- Cu2AlIn5P4S4 in I-42m: DFT (r2SCAN) volume per atom 23 Å^3/atom
- TiMnCoGa in F-43m, -1.6% biaxial strain in the (001) plane: mTASK magnetic moment per atom 1.2 μB per atom
- Zr2Al3Ni in R-3m: SevenNet-l3i5 (machine-learned potential) volume per atom 17 Å^3/atom
- LaAuTe2 in Pc: DFT (r2SCAN) volume per atom 38 Å^3/atom
- Nb3SbC in Cmcm: DFT-PBEsol E_form -0.5 eV atom⁻¹
- CoNi2 in P-3m1: PBEsol+SOC magnetic moment per atom 1.0 μB per atom
- V3MnO8 in Cm: DFT (r2SCAN) E_form -2.5 eV atom⁻¹
- MnFe6Ge in P-6m2, +2.4% uniaxial strain along [11-20]: hybrid DFT (HSE06) (remark: doubtful: the cells may differ in a second way, such as a distortion that only some of them made, so their differences needn't come from the stated change) DOS within ~0.2 eV of EF 0.305 states/eV per atom
- C20H16Br2 in P-1, at 3 GPa: HSE06+D3 CBM effective mass 1.31 m_e
- Ta5C3Sb2 in R-3m: WC DOS within ~0.2 eV of EF 0.523 states/eV per atom
- SrMnSO6 in P312: DD-RSH-CAM max. atomic spin moment ms 3.263 Bohr magnetons
- In3GaTeSe3 in R3m, -2.4% uniaxial strain along [11-20], other dimensions held: HSE06+D3 calculated band-gap energy 0.9 eV
- Ba2ScBiNb2O9 in Cmmm: DFT (r2SCAN) reflectance at 589 nm 3.943 %, optical constant n at 589 nm 1.451, Im(ñ) at 589 nm 0.188, optical constant n at 193 nm 1.808, Im(ñ) at 193 nm 1.259
- Ca2TeF2 in P-3m1, -1.5% biaxial strain in the (11-20) plane: AM05 (remark: doubtful) harmonic mean of the directional hole effective masses 0.608 m_e
- Zr2Ir2SnAl in P-6m2: DFT (LDA) (remark: doubtful: it includes the strain energy of another functional's geometry) E_form -0.7 eV atom⁻¹
- Ba2ZnSbBi in Cmc2_1: DFT (r2SCAN) (remark: doubtful: it includes the strain energy of another functional's geometry) E_form -0.9 eV atom⁻¹
- C10H10O2S2 in C2/c, +1.5% biaxial strain in the (010) plane: HSE06+D3 (remark: doubtful) harmonic mean of the directional hole effective masses 3.757 m_e
- orthorhombic perovskite YScO3, -3% uniaxial strain along [001], other dimensions held: GW (G₀W₀@r2SCAN) calculated minimum vertical band gap 6.988 eV, median photon energy of the optical transitions 11.07 eV
- CsBrF2 in R-3m, on the lattice of CsClF2: WC (remark: doubtful) harmonic mean of the directional hole effective masses 3.465 m_e
- C20H18N4 in P-1: PET-MAD-S 1.6+D3(BJ) (machine-learned potential) volume per atom 9 Å^3/atom [experiment: volume = 9.88 Å³/atom (296 K, diffraction)]
- Ti2TaVN2 in P4mm, -1.5% biaxial strain in the (100) plane: DFT (r2SCAN) volume per atom 12 Å^3/atom
- ZnGeN2 in R-3m: DFT-PBEsol mean Fermi velocity ⟨vF⟩ 3.072 10⁵ m/s
- Fe2Mo in P6_3/mmc, +0.75% biaxial strain in the (11-20) plane: DFT-PBEsol (remark: doubtful) DOS within ~0.4 eV of EF 1.222 states/eV per atom, spin polarization P close to the Fermi level 10.01 %, max. atomic spin moment ms 1.076 Bohr magnetons, strain energy per atom 1.856 meV per atom, average in-plane stress (σxx + σyy)/2 (tensile > 0) 3.661 GPa
- Hf2ZrS4Te2 in P3m1: DFT (r2SCAN) (remark: doubtful: it includes the strain energy of another functional's geometry) E_form -1.5 eV atom⁻¹